Relaxed structures from a DFT study of Rh on Dy's site in Dy2O3 (Ia-3)

They can include metastable forms and reference structures, such as a clean host or a free molecule. Learned potentials proposed many of the starting structures, and made any amorphous part.

A periodic cell (Dy31O48Rh, charge +4, net moment 4 μB), relaxed in HSE06 with forces of up to 0.13 eV/Å left:
80
Lattice="0 0 -10.5989 0 10.5989 0 10.5989 0 0" pbc="T T T"
Dy 7.963 2.283 -10.556
Dy 5.309 5.306 -10.594
Dy 10.59 5.297 -10.59
Dy 5.301 10.589 -10.59
Dy 2.658 2.996 -10.537
O 9.305 9.382 -9.853
O 3.833 1.376 -9.573
O 6.835 3.913 -9.569
O 1.498 6.736 -9.568
O 9.828 1.303 -9.376
O 1.216 9.836 -9.305
O 1.041 3.831 -9.215
O 6.351 6.815 -9.248
O 4.16 9.103 -9.239
O 6.731 1.036 -9.104
O 3.924 4.244 -9.118
O 9.235 6.444 -9.106
Dy 5.324 2.66 -8.286
Dy 0.034 7.938 -8.31
Dy 7.629 5.319 -7.961
Dy 3.003 0.05 -7.948
Dy 2.327 5.33 -7.946
Dy 8.311 10.567 -7.949
Dy 0.054 2.661 -7.609
Dy 5.271 7.954 -7.629
O 1.365 1.018 -6.783
O 9.255 4.242 -6.828
O 3.932 6.348 -6.776
O 6.676 9.57 -6.826
O 4.235 1.492 -6.687
O 6.358 3.819 -6.681
O 1.044 6.826 -6.686
O 9.55 9.095 -6.741
O 9.097 1.357 -6.446
O 6.789 6.682 -6.36
O 1.525 3.918 -6.338
O 3.783 9.248 -6.345
Dy 5.307 0.009 -5.311
Dy 2.597 2.247 -5.327
Dy 7.955 2.97 -5.331
Dy 5.371 5.345 -5.325
Dy 10.594 5.302 -5.302
Dy 2.652 7.615 -5.278
Dy 7.94 8.287 -5.326
Dy 10.585 10.577 -5.307
O 3.729 3.933 -4.263
O 9.094 6.675 -4.255
O 6.833 1.342 -4.236
O 1.506 9.238 -4.155
O 1.016 1.478 -3.878
O 9.557 3.772 -3.92
O 4.231 6.731 -3.91
O 6.336 9.098 -3.927
O 3.911 1.152 -3.757
O 6.66 4.234 -3.813
O 1.348 6.354 -3.775
O 9.215 9.552 -3.839
Dy 10.532 7.933 -3.001
Dy 5.409 2.622 -2.92
Dy 8.283 5.276 -2.663
Dy 7.609 10.515 -2.665
Dy 2.273 0.039 -2.647
Dy 2.941 5.337 -2.576
Dy 10.563 2.659 -2.295
Dy 5.278 7.936 -2.323
O 1.354 4.161 -1.486
O 6.674 6.349 -1.504
O 3.868 9.57 -1.515
O 6.456 1.491 -1.36
O 4.235 3.795 -1.399
O 9.563 6.761 -1.382
O 9.379 0.761 -1.302
O 0.772 9.307 -1.233
O 9.099 3.861 -1.043
O 3.764 6.702 -1.02
O 6.761 9.214 -1.04
O 1.29 1.223 -0.764
Dy 7.933 7.593 -0.07
Dy 2.642 8.331 -0.027
Rh 10.594 10.597 -0.005

A periodic cell (Dy31O48Rh, charge +4), relaxed in DD-RSH-CAM with forces of up to 0.12 eV/Å left:
80
Lattice="0 0 -10.5989 0 10.5989 0 10.5989 0 0" pbc="T T T"
Dy 7.926 2.3 -10.572
Dy 2.678 3.018 -10.53
O 9.321 9.421 -9.878
O 3.826 1.376 -9.57
O 6.829 3.91 -9.569
O 1.488 6.746 -9.56
O 9.886 1.27 -9.411
O 6.35 6.817 -9.251
O 1.183 9.885 -9.329
O 1.035 3.834 -9.222
O 4.136 9.107 -9.236
O 6.74 1.042 -9.112
O 3.921 4.248 -9.104
O 9.23 6.458 -9.11
Dy 5.327 2.669 -8.278
Dy 0.026 7.922 -8.297
Dy 3.012 0.07 -7.923
Dy 2.323 5.33 -7.935
Dy 7.619 5.328 -7.944
Dy 8.289 10.575 -7.923
Dy 0.07 2.682 -7.589
Dy 5.268 7.939 -7.623
O 1.376 1.034 -6.77
O 9.247 4.251 -6.818
O 3.911 6.358 -6.782
O 9.556 9.11 -6.751
O 6.682 9.563 -6.833
O 4.246 1.499 -6.68
O 6.356 3.817 -6.69
O 1.033 6.828 -6.688
O 9.109 1.369 -6.459
O 1.498 3.921 -6.352
O 6.778 6.685 -6.363
O 3.78 9.249 -6.352
Dy 2.668 2.324 -5.271
Dy 7.938 2.979 -5.331
Dy 5.298 5.299 -5.302
Dy 10.597 5.3 -5.3
Dy 2.658 7.62 -5.272
Dy 7.928 8.274 -5.33
Dy 5.3 10.597 -5.302
Dy 10.597 10.597 -5.302
O 6.817 1.349 -4.25
O 9.098 6.677 -4.25
O 3.818 3.912 -4.242
O 1.489 9.23 -4.144
O 1.041 1.487 -3.853
O 9.563 3.769 -3.916
O 4.238 6.778 -3.914
O 6.35 9.098 -3.925
O 3.914 1.033 -3.774
O 6.684 4.239 -3.821
O 1.348 6.351 -3.784
O 9.221 9.565 -3.837
Dy 5.328 2.658 -2.981
Dy 10.525 7.92 -3.014
Dy 2.308 0.023 -2.678
Dy 2.977 5.27 -2.661
Dy 8.273 5.271 -2.67
Dy 7.585 10.525 -2.68
Dy 10.571 2.676 -2.308
Dy 5.272 7.93 -2.327
O 1.366 4.14 -1.492
O 6.676 6.35 -1.501
O 3.854 9.554 -1.494
O 6.459 1.49 -1.369
O 4.249 3.783 -1.352
O 9.564 6.764 -1.378
O 9.413 0.715 -1.279
O 0.713 9.331 -1.194
O 9.108 3.851 -1.043
O 3.767 6.686 -1.036
O 6.767 9.221 -1.034
O 1.272 1.179 -0.716
Dy 7.92 7.585 -0.075
Rh 10.597 0.002 0
Dy 5.3 5.301 -0.003
Dy 10.597 5.299 -0.002
Dy 2.669 8.295 -0.032
Dy 5.298 10.597 -0.005

A periodic cell (Dy31O48Rh, charge +4, net moment 4 μB), relaxed in DD-RSH-CAM with forces of up to 0.12 eV/Å left:
80
Lattice="0 0 -10.5989 0 10.5989 0 10.5989 0 0" pbc="T T T"
Dy 5.307 0.006 -10.598
Dy 7.922 2.303 -10.561
Rh 10.491 0.017 -10.491
Dy 2.726 3.032 -10.523
O 9.244 9.411 -9.779
O 3.827 1.383 -9.569
O 6.825 3.922 -9.565
O 1.48 6.751 -9.561
O 9.746 1.308 -9.329
O 6.357 6.828 -9.255
O 1.136 9.871 -9.31
O 1.05 3.821 -9.24
O 4.148 9.11 -9.229
O 6.709 1.05 -9.101
O 3.923 4.26 -9.119
O 9.232 6.436 -9.122
Dy 5.328 2.673 -8.275
Dy 10.597 7.927 -8.289
Dy 3.012 0.075 -7.922
Dy 2.316 5.332 -7.944
Dy 7.62 5.324 -7.949
Dy 8.279 10.595 -7.91
Dy 0.061 2.67 -7.603
Dy 5.277 7.939 -7.619
O 1.38 1.037 -6.774
O 9.25 4.245 -6.829
O 3.915 6.354 -6.79
O 6.673 9.554 -6.825
O 4.244 1.501 -6.687
O 6.36 3.818 -6.685
O 1.032 6.825 -6.692
O 9.546 9.111 -6.729
O 9.115 1.372 -6.42
O 1.504 3.922 -6.37
O 6.782 6.683 -6.367
O 3.779 9.25 -6.351
Dy 5.322 0.002 -5.323
Dy 10.59 0.005 -5.314
Dy 2.67 2.341 -5.296
Dy 7.945 2.984 -5.334
Dy 0.005 5.287 -5.322
Dy 5.307 5.301 -5.306
Dy 2.667 7.604 -5.291
Dy 7.922 8.279 -5.33
O 9.101 6.668 -4.268
O 6.826 1.355 -4.249
O 3.829 3.913 -4.241
O 1.505 9.223 -4.156
O 1.067 1.486 -3.858
O 9.569 3.77 -3.923
O 4.24 6.774 -3.916
O 6.348 9.108 -3.919
O 3.938 1.038 -3.805
O 6.697 4.247 -3.817
O 1.356 6.333 -3.8
O 9.22 9.564 -3.841
Dy 10.519 7.897 -3.076
Dy 5.347 2.664 -2.989
Dy 2.387 0.022 -2.777
Dy 2.983 5.266 -2.666
Dy 8.283 5.278 -2.671
Dy 7.593 10.529 -2.676
Dy 10.553 2.665 -2.33
Dy 5.28 7.931 -2.33
O 1.373 4.094 -1.501
O 6.697 6.36 -1.505
O 3.838 9.55 -1.492
O 6.448 1.49 -1.37
O 4.267 3.79 -1.359
O 9.61 6.809 -1.382
O 9.395 0.741 -1.228
O 0.689 9.305 -1.17
O 9.108 3.866 -1.054
O 3.779 6.681 -1.036
O 6.757 9.221 -1.043
O 1.265 1.094 -0.725
Dy 7.929 7.604 -0.068
Dy 0.004 5.292 -0.005
Dy 5.321 5.308 -0.007
Dy 2.71 8.275 -0.003

A periodic cell (Dy31O48Rh, charge +3, net moment 3 μB), relaxed in DD-RSH-CAM:
80
Lattice="0 0 -10.5989 0 10.5989 0 10.5989 0 0" pbc="T T T"
Dy 7.944 2.283 -10.576
Dy 2.664 3.001 -10.532
O 9.316 9.393 -9.853
O 3.838 1.381 -9.565
O 6.829 3.912 -9.567
O 1.492 6.738 -9.561
O 9.857 1.277 -9.398
O 6.352 6.819 -9.251
O 1.207 9.848 -9.321
O 1.035 3.838 -9.22
O 4.15 9.106 -9.236
O 6.739 1.04 -9.109
O 3.919 4.247 -9.103
O 9.232 6.448 -9.11
Dy 5.327 2.665 -8.282
Dy 0.027 7.947 -8.318
Dy 3 0.069 -7.936
Dy 2.318 5.328 -7.936
Dy 7.618 5.324 -7.949
Dy 8.313 10.569 -7.948
Dy 0.069 2.666 -7.599
Dy 5.273 7.945 -7.622
O 1.38 1.037 -6.762
O 9.247 4.245 -6.822
O 3.914 6.361 -6.783
O 6.685 9.564 -6.833
O 4.246 1.498 -6.681
O 6.36 3.818 -6.686
O 1.033 6.831 -6.689
O 9.557 9.105 -6.74
O 9.106 1.365 -6.452
O 1.497 3.92 -6.354
O 6.779 6.683 -6.363
O 3.778 9.248 -6.356
Dy 5.298 -0.001 -5.302
Dy 10.597 0 -5.302
Dy 2.665 2.319 -5.274
Dy 7.945 2.979 -5.327
Dy 5.298 5.299 -5.302
Dy 10.597 5.299 -5.302
Dy 2.651 7.619 -5.276
Dy 7.932 8.279 -5.331
O 6.818 1.35 -4.248
O 3.817 3.915 -4.24
O 9.099 6.678 -4.25
O 1.49 9.233 -4.152
O 1.04 1.493 -3.863
O 9.564 3.768 -3.915
O 4.237 6.78 -3.918
O 6.35 9.1 -3.923
O 3.911 1.034 -3.77
O 6.682 4.238 -3.821
O 1.349 6.353 -3.782
O 9.216 9.561 -3.842
Dy 5.324 2.653 -2.982
Dy 10.528 7.932 -3.005
Dy 2.283 0.028 -2.656
Dy 2.978 5.274 -2.654
Dy 8.278 5.269 -2.667
Dy 7.597 10.53 -2.668
Dy 10.569 2.651 -2.286
Dy 5.269 7.934 -2.322
O 1.364 4.15 -1.494
O 6.677 6.352 -1.501
O 3.858 9.558 -1.495
O 6.446 1.492 -1.368
O 4.244 3.778 -1.353
O 9.561 6.76 -1.384
O 9.389 0.75 -1.283
O 0.739 9.322 -1.206
O 9.104 3.861 -1.043
O 3.767 6.686 -1.036
O 6.759 9.217 -1.04
O 1.28 1.205 -0.75
Dy 7.932 7.597 -0.071
Rh -0.001 0 -0.002
Dy 5.298 -0.001 -0.002
Dy 5.298 5.299 -0.003
Dy 10.598 5.299 -0.003
Dy 2.652 8.315 -0.029

A periodic cell (Dy31O48Rh, charge +2, net moment 2 μB), relaxed in DD-RSH-CAM with forces of up to 0.15 eV/Å left:
80
Lattice="0 0 -10.5989 0 10.5989 0 10.5989 0 0" pbc="T T T"
Dy 7.971 2.26 -10.572
Dy 2.644 2.985 -10.543
O 9.296 9.369 -9.804
O 3.839 1.382 -9.563
O 6.829 3.912 -9.564
O 1.497 6.728 -9.564
O 9.799 1.303 -9.369
O 6.356 6.819 -9.25
O 1.227 9.804 -9.301
O 1.038 3.841 -9.22
O 4.162 9.107 -9.237
O 6.724 1.037 -9.104
O 3.92 4.245 -9.103
O 9.233 6.432 -9.111
Dy 5.325 2.661 -8.284
Dy 0.025 7.97 -8.341
Dy 2.984 0.059 -7.955
Dy 7.619 5.321 -7.952
Dy 8.336 10.57 -7.974
Dy 2.314 5.325 -7.94
Dy 0.057 2.647 -7.618
Dy 5.278 7.951 -7.623
O 1.38 1.039 -6.76
O 9.246 4.24 -6.823
O 3.917 6.36 -6.787
O 6.685 9.562 -6.832
O 4.244 1.498 -6.68
O 6.359 3.815 -6.682
O 1.036 6.831 -6.69
O 9.562 9.102 -6.729
O 9.107 1.364 -6.436
O 1.497 3.921 -6.355
O 6.781 6.679 -6.361
O 3.776 9.247 -6.361
Dy 5.298 0 -5.301
Dy 10.597 0 -5.3
Dy 2.661 2.316 -5.275
Dy 7.95 2.978 -5.323
Dy 5.297 5.298 -5.303
Dy 10.596 5.301 -5.303
Dy 2.647 7.619 -5.279
Dy 7.938 8.283 -5.332
O 6.82 1.351 -4.244
O 3.814 3.919 -4.24
O 9.098 6.678 -4.247
O 1.49 9.234 -4.169
O 1.036 1.498 -3.874
O 9.562 3.768 -3.915
O 4.239 6.782 -3.922
O 6.353 9.099 -3.923
O 3.911 1.037 -3.77
O 6.679 4.239 -3.819
O 1.35 6.356 -3.781
O 9.216 9.557 -3.842
Dy 5.32 2.647 -2.982
Dy 10.542 7.951 -2.986
Dy 8.282 5.271 -2.664
Dy 2.259 0.026 -2.631
Dy 2.977 5.279 -2.65
Dy 7.614 10.542 -2.65
Dy 10.569 2.627 -2.263
Dy 5.269 7.938 -2.318
O 1.363 4.164 -1.495
O 6.677 6.354 -1.501
O 3.872 9.563 -1.5
O 6.433 1.491 -1.366
O 4.24 3.777 -1.355
O 9.556 6.758 -1.384
O 9.37 0.794 -1.302
O 0.797 9.296 -1.233
O 9.101 3.872 -1.039
O 3.768 6.686 -1.039
O 6.758 9.217 -1.043
O 1.301 1.229 -0.8
Dy 7.951 7.615 -0.058
Rh -0.001 0 -0.001
Dy 0 5.3 -0.003
Dy 5.298 5.299 -0.003
Dy 2.626 8.337 -0.034
Dy 5.299 10.597 -0.001

A periodic cell (Dy31O48Rh, charge +1, net moment 1 μB), relaxed in DD-RSH-CAM with forces of up to 0.13 eV/Å left:
80
Lattice="0 0 -10.5989 0 10.5989 0 10.5989 0 0" pbc="T T T"
Dy 7.982 2.253 -10.577
Dy 2.634 2.974 -10.552
O 9.278 9.348 -9.77
O 3.835 1.378 -9.561
O 6.825 3.917 -9.557
O 1.498 6.714 -9.565
O 9.742 1.343 -9.337
O 1.271 9.74 -9.262
O 1.039 3.837 -9.222
O 6.359 6.822 -9.248
O 4.187 9.109 -9.234
O 6.716 1.034 -9.101
O 3.92 4.247 -9.105
O 9.233 6.419 -9.113
Dy 5.319 2.657 -8.291
Dy 0.03 7.989 -8.349
Dy 2.971 0.044 -7.967
Dy 7.618 5.32 -7.955
Dy 8.351 10.574 -7.99
Dy 2.309 5.318 -7.943
Dy 0.044 2.633 -7.628
Dy 5.282 7.953 -7.621
O 1.378 1.041 -6.762
O 9.243 4.239 -6.824
O 3.92 6.356 -6.79
O 6.684 9.56 -6.83
O 4.247 1.498 -6.678
O 6.355 3.813 -6.682
O 1.042 6.827 -6.687
O 9.563 9.101 -6.723
O 9.106 1.366 -6.415
O 1.496 3.922 -6.352
O 6.785 6.678 -6.358
O 3.777 9.243 -6.362
Dy 5.298 -0.001 -5.302
Dy 10.597 0 -5.301
Dy 2.656 2.309 -5.28
Dy 7.951 2.981 -5.32
Dy 5.297 5.298 -5.303
Dy 10.597 5.3 -5.302
Dy 2.646 7.617 -5.283
Dy 7.941 8.29 -5.325
O 9.099 6.677 -4.251
O 6.819 1.355 -4.243
O 3.811 3.919 -4.245
O 1.49 9.232 -4.189
O 1.034 1.498 -3.881
O 9.556 3.772 -3.918
O 4.242 6.785 -3.923
O 6.35 9.099 -3.925
O 3.912 1.039 -3.773
O 6.676 4.243 -3.814
O 1.353 6.358 -3.78
O 9.218 9.556 -3.841
Dy 5.315 2.646 -2.983
Dy 10.554 7.965 -2.976
Dy 8.287 5.279 -2.66
Dy 2.246 0.023 -2.614
Dy 2.978 5.279 -2.649
Dy 7.625 10.556 -2.638
Dy 10.565 2.609 -2.255
Dy 5.276 7.941 -2.312
O 1.364 4.178 -1.491
O 6.677 6.352 -1.5
O 3.881 9.565 -1.502
O 6.408 1.489 -1.369
O 4.236 3.776 -1.356
O 9.556 6.763 -1.382
O 9.326 0.857 -1.34
O 0.853 9.256 -1.266
O 9.098 3.885 -1.038
O 3.772 6.68 -1.046
O 6.763 9.22 -1.044
O 1.319 1.25 -0.835
Rh 0 0.001 -0.001
Dy 5.299 5.299 -0.003
Dy 10.598 5.299 -0.003
Dy 7.962 7.624 -0.05
Dy 2.614 8.345 -0.029
Dy 5.299 10.598 -0.002

A periodic cell (Dy31O48Rh), relaxed in DD-RSH-CAM:
80
Lattice="0 0 -10.5989 0 10.5989 0 10.5989 0 0" pbc="T T T"
Dy 8.005 2.247 -10.578
Dy 2.626 2.965 -10.577
O 9.21 9.295 -9.69
O 3.828 1.379 -9.553
O 6.818 3.916 -9.56
O 1.494 6.703 -9.567
O 9.69 1.384 -9.301
O 1.047 3.829 -9.221
O 6.357 6.815 -9.242
O 4.209 9.111 -9.237
O 1.299 9.691 -9.217
O 6.702 1.034 -9.106
O 3.924 4.247 -9.1
O 9.234 6.391 -9.112
Dy 0.024 8.007 -8.354
Dy 5.319 2.651 -8.293
Dy 2.962 0.023 -7.974
Dy 7.621 5.309 -7.963
Dy 8.351 10.576 -8.008
Dy 2.307 5.321 -7.95
Dy 0.023 2.627 -7.636
Dy 5.287 7.96 -7.624
O 1.378 1.048 -6.771
O 9.239 4.241 -6.817
O 3.924 6.357 -6.791
O 6.682 9.557 -6.823
O 4.247 1.501 -6.676
O 6.356 3.81 -6.677
O 1.039 6.818 -6.684
O 9.563 9.103 -6.705
O 9.11 1.365 -6.392
O 1.5 3.925 -6.354
O 6.788 6.674 -6.361
O 3.784 9.24 -6.36
Dy 5.298 -0.001 -5.302
Dy 2.651 2.307 -5.28
Dy 7.959 2.978 -5.312
Dy 5.299 5.3 -5.301
Dy 10.597 5.299 -5.302
Dy 2.637 7.621 -5.292
Dy 7.945 8.29 -5.322
Dy 0 10.598 -5.302
O 9.096 6.672 -4.252
O 6.813 1.359 -4.243
O 3.808 3.925 -4.243
O 1.488 9.233 -4.211
O 1.034 1.495 -3.898
O 9.556 3.779 -3.919
O 4.239 6.789 -3.927
O 6.349 9.097 -3.929
O 3.916 1.04 -3.782
O 6.672 4.24 -3.811
O 1.357 6.358 -3.787
O 9.218 9.551 -3.833
Dy 5.308 2.638 -2.979
Dy 10.571 7.972 -2.967
Dy 8.289 5.279 -2.656
Dy 2.246 0.022 -2.595
Dy 2.975 5.289 -2.641
Dy 7.633 10.572 -2.629
Dy 10.575 2.593 -2.25
Dy 5.278 7.947 -2.311
O 1.363 4.209 -1.491
O 6.671 6.349 -1.504
O 3.895 9.564 -1.498
O 9.295 0.911 -1.39
O 6.389 1.489 -1.367
O 4.24 3.785 -1.361
O 9.55 6.768 -1.383
O 0.91 9.211 -1.305
O 9.102 3.896 -1.037
O 3.778 6.683 -1.043
O 6.768 9.218 -1.05
O 1.383 1.3 -0.91
Dy 5.298 0.001 -0.004
Dy 5.298 5.3 -0.001
Dy 10.598 5.298 -0.002
Dy 7.972 7.633 -0.029
Dy 2.592 8.352 -0.023
Rh 10.594 10.595 -0.005

A periodic cell (Dy31O48Rh, charge -1, net moment 1 μB), relaxed in DD-RSH-CAM with forces of up to 0.13 eV/Å left:
80
Lattice="0 0 -10.5989 0 10.5989 0 10.5989 0 0" pbc="T T T"
Dy 7.97 2.288 -10.578
Dy 2.618 2.955 -10.59
O 6.787 3.933 -9.552
O 1.494 6.684 -9.564
O 9.155 9.299 -9.625
O 3.811 1.379 -9.548
O 1.052 3.822 -9.216
O 6.357 6.813 -9.24
O 4.247 9.116 -9.226
O 1.341 9.631 -9.203
O 6.647 1.032 -9.099
O 9.439 1.639 -9.124
O 3.918 4.249 -9.105
O 9.233 6.378 -9.113
Dy 0.015 8.024 -8.358
Dy 5.302 2.65 -8.289
Dy 2.958 0.008 -7.983
Dy 8.331 0.03 -7.996
Dy 2.303 5.317 -7.954
Dy 7.617 5.306 -7.961
Dy 10.592 2.652 -7.604
Dy 5.301 7.968 -7.621
O 1.374 1.052 -6.784
O 9.224 4.266 -6.788
O 3.933 6.351 -6.804
O 6.679 9.564 -6.807
O 4.241 1.502 -6.671
O 6.35 3.808 -6.672
O 1.036 6.818 -6.693
O 9.562 9.114 -6.703
O 6.792 6.674 -6.358
O 3.796 9.233 -6.362
O 9.107 1.371 -6.311
O 1.517 3.945 -6.333
Dy 5.298 0 -5.302
Dy 10.598 -0.001 -5.302
Dy 2.641 2.298 -5.278
Dy 7.956 2.986 -5.292
Dy 5.299 5.299 -5.301
Dy 10.598 5.299 -5.301
Dy 2.64 7.613 -5.312
Dy 7.955 8.3 -5.325
O 9.079 6.653 -4.271
O 1.489 9.227 -4.292
O 6.801 1.366 -4.242
O 3.805 3.924 -4.247
O 1.034 1.483 -3.901
O 9.56 3.78 -3.911
O 4.246 6.791 -3.932
O 6.355 9.097 -3.933
O 3.917 1.034 -3.796
O 6.663 4.246 -3.799
O 1.373 6.332 -3.816
O 9.222 9.547 -3.82
Dy 5.295 2.631 -2.982
Dy 0.003 7.945 -3
Dy 8.293 5.282 -2.651
Dy 2.98 5.291 -2.642
Dy 2.266 10.569 -2.607
Dy 7.637 10.59 -2.62
Dy 5.296 7.948 -2.315
Dy 10.582 2.575 -2.246
O 1.364 4.221 -1.491
O 6.679 6.349 -1.498
O 1.158 8.958 -1.481
O 3.95 9.565 -1.505
O 9.254 0.97 -1.403
O 6.349 1.482 -1.378
O 4.239 3.785 -1.363
O 9.545 6.776 -1.387
O 3.809 6.665 -1.052
O 6.785 9.219 -1.055
O 1.44 1.297 -0.976
O 9.102 3.915 -1.04
Dy 5.298 0 -0.003
Dy 5.298 5.299 -0.002
Dy 10.598 5.299 -0.002
Dy 7.978 7.643 -0.014
Dy 2.627 8.31 -0.026
Rh 10.595 10.597 -0.005

A periodic cell (Dy31O48Rh, charge -2, net moment 2 μB), relaxed in DD-RSH-CAM:
80
Lattice="0 0 -10.5989 0 10.5989 0 10.5989 0 0" pbc="T T T"
Dy 2.607 8.318 -10.581
O 6.79 3.921 -9.568
O 1.492 6.654 -9.565
O 3.813 1.382 -9.548
O 8.982 9.15 -9.448
O 9.443 1.617 -9.151
O 1.052 3.813 -9.218
O 6.342 6.787 -9.23
O 4.292 9.117 -9.22
O 6.652 1.034 -9.108
O 3.938 4.265 -9.089
O 9.217 6.306 -9.12
O 1.446 9.448 -8.99
Dy 5.307 2.642 -8.301
Dy 10.578 7.991 -8.323
Dy 2.974 0 -7.969
Dy 8.318 0.02 -7.993
Dy 2.299 5.307 -7.957
Dy 7.611 5.283 -7.967
Dy 0 2.633 -7.623
Dy 5.313 7.964 -7.614
O 1.382 1.052 -6.787
O 9.227 4.256 -6.791
O 3.932 6.349 -6.802
O 6.677 9.564 -6.792
O 4.265 1.511 -6.663
O 6.348 3.799 -6.668
O 1.033 6.792 -6.68
O 9.562 9.106 -6.657
O 6.799 6.665 -6.351
O 9.116 1.38 -6.307
O 1.511 3.94 -6.335
O 3.81 9.227 -6.346
Dy 5.298 0 -5.302
Dy 10.598 0 -5.302
Dy 2.642 2.3 -5.295
Dy 7.965 2.986 -5.289
Dy 5.298 5.299 -5.302
Dy 10.598 5.299 -5.302
Dy 2.631 7.612 -5.315
Dy 7.954 8.298 -5.31
O 6.787 1.372 -4.258
O 3.797 3.933 -4.252
O 9.086 6.659 -4.268
O 1.48 9.219 -4.296
O 1.034 1.493 -3.947
O 9.563 3.807 -3.924
O 4.248 6.798 -3.936
O 6.332 9.087 -3.942
O 3.92 1.035 -3.811
O 6.664 4.249 -3.802
O 1.369 6.342 -3.813
O 9.214 9.546 -3.817
Dy 5.284 2.635 -2.99
Dy 10.597 7.965 -2.981
Dy 7.622 0 -2.635
Dy 2.985 5.315 -2.637
Dy 8.298 5.291 -2.647
Dy 2.278 10.579 -2.611
Dy 0.018 2.606 -2.281
Dy 5.289 7.956 -2.303
O 9.15 1.149 -1.613
O 1.379 4.291 -1.484
O 6.659 6.334 -1.514
O 1.153 8.982 -1.453
O 3.944 9.565 -1.496
O 6.305 1.481 -1.384
O 4.254 3.811 -1.374
O 9.544 6.785 -1.386
O 1.615 1.449 -1.155
O 6.784 9.216 -1.056
O 9.104 3.945 -1.038
O 3.806 6.677 -1.036
Rh 0 0 -0.001
Dy 5.298 -0.001 -0.003
Dy 7.989 2.28 -0.022
Dy 2.632 2.977 -0.003
Dy 5.298 5.299 -0.003
Dy 10.598 5.299 -0.003
Dy 7.964 7.621 -0.002

A periodic cell (Dy31O48Rh, charge -3, net moment 1 μB), relaxed in DD-RSH-CAM:
80
Lattice="0 0 -10.5989 0 10.5989 0 10.5989 0 0" pbc="T T T"
Dy 7.936 7.612 -10.597
Dy 2.593 8.322 -10.571
Dy 2.614 2.967 -10.538
Rh 1.097 0.31 -10.22
O 3.946 1.455 -9.57
O 6.779 3.924 -9.576
O 1.471 6.669 -9.553
O 8.876 9.072 -9.352
O 1.035 3.872 -9.211
O 6.317 6.775 -9.231
O 4.276 9.138 -9.22
O 6.65 1.016 -9.122
O 9.329 1.681 -9.102
O 3.929 4.274 -9.075
O 9.197 6.269 -9.132
O 1.386 9.401 -8.875
Dy 5.339 2.645 -8.305
Dy 10.508 7.954 -8.291
Dy 8.295 0.025 -7.994
Dy 2.968 0.083 -8.024
Dy 2.286 5.318 -7.955
Dy 7.602 5.271 -7.968
Dy 0.019 2.591 -7.67
Dy 5.297 7.979 -7.623
O 9.222 4.236 -6.803
O 3.926 6.355 -6.805
O 6.653 9.569 -6.785
O 1.387 1.046 -6.738
O 4.247 1.529 -6.669
O 6.353 3.807 -6.655
O 1.011 6.774 -6.677
O 9.54 9.092 -6.624
O 6.782 6.666 -6.362
O 3.795 9.226 -6.358
O 9.116 1.373 -6.29
O 1.512 3.931 -6.344
Dy 2.621 2.296 -5.28
Dy 7.959 2.976 -5.293
Dy 5.286 5.298 -5.302
Dy 10.587 5.269 -5.324
Dy 2.622 7.61 -5.338
Dy 7.929 8.293 -5.31
Dy 5.264 10.596 -5.314
Dy 10.583 10.594 -5.3
O 6.75 1.374 -4.279
O 9.054 6.627 -4.296
O 1.467 9.209 -4.331
O 3.783 3.938 -4.246
O 6.305 9.084 -3.957
O 1.022 1.476 -3.934
O 9.551 3.806 -3.929
O 4.232 6.802 -3.94
O 3.893 1.021 -3.812
O 6.646 4.24 -3.8
O 1.36 6.307 -3.847
O 9.196 9.525 -3.807
Dy 5.253 2.629 -2.989
Dy 10.583 7.919 -3.028
Dy 7.6 0.012 -2.661
Dy 8.273 5.287 -2.651
Dy 2.97 5.319 -2.627
Dy 2.269 10.514 -2.617
Dy 10.597 2.625 -2.306
Dy 5.283 7.952 -2.31
O 9.074 1.248 -1.722
O 1.266 8.781 -1.581
O 1.374 4.293 -1.475
O 6.636 6.318 -1.521
O 3.972 9.558 -1.527
O 6.275 1.477 -1.397
O 4.234 3.813 -1.374
O 9.512 6.795 -1.405
O 1.63 1.469 -1.201
O 6.798 9.21 -1.078
O 9.099 3.97 -1.042
O 3.804 6.68 -1.027
Dy 5.299 -0.001 -0.015
Dy 7.984 2.284 -0.046
Dy 5.279 5.29 -0.006
Dy 10.594 5.32 -0.02
